With GGA-PBEsol, we obtain for trigonal Ta4W2Ru3 (P-3m1, No. 164) a mean atomic volume of 15.8 Å^3/atom.

Calculations on trigonal K2CuIrH6 (P-3m1, No. 164) ((0001)-plane biaxial strain: -0.5%) with HSE yield a mean atomic volume of 14.1 Å^3/atom.

Calculations on monoclinic VPtGe (P21/m, No. 11) ((100)-plane biaxial strain: +1.5%) with r²SCAN yield a mean atomic volume of 14.7 Å^3/atom.

With HSE, we obtain for orthorhombic Rb3I2Cl (Cmcm, No. 63) a mean atomic volume of 46.7 Å^3/atom.

Calculations on tetragonal Ga2PN (P4/mmm, No. 123) ((001)-plane biaxial strain: -1.2%) with rev-vdW-DF2 yield a mean atomic volume of 13.4 Å^3/atom.

Calculations on Mn2IrSn (F-43m) with PET-OMat-S (machine-learned potential) (remark: not the ground state) yield a mean atomic volume of 15.8 Å^3/atom.

Calculations on monoclinic Bi2Se3 (P21/m, No. 11) ((100)-plane biaxial strain: -4.5%) with HSE yield a mean atomic volume of 31.7 Å^3/atom. In the lab, unstrained Bi2Se3 (R-3m) shows a volume of 28.38 Å³/atom (diffraction).

Calculations on SrCaO4 (C2) with HSE yield a mean atomic volume of 14.0 Å^3/atom.

Calculations on rock-salt RbCl (Fm-3m, No. 225) with DFT-LDA yield a mean atomic volume of 32.4 Å^3/atom. Experiment gives it a volume of 35.63 Å³/atom (diffraction).

With GGA-PBEsol, we obtain for CoSiP2 (C2) a mean atomic volume of 16.2 Å^3/atom.

Calculations on orthorhombic Cu5Ga (Cmmm, No. 65) ((001)-plane biaxial strain: +1%) with r²SCAN yield a mean atomic volume of 12.0 Å^3/atom.

Calculations on orthorhombic Hf3TiN4 (Cmmm, No. 65) with r²SCAN yield a mean atomic volume of 11.1 Å^3/atom.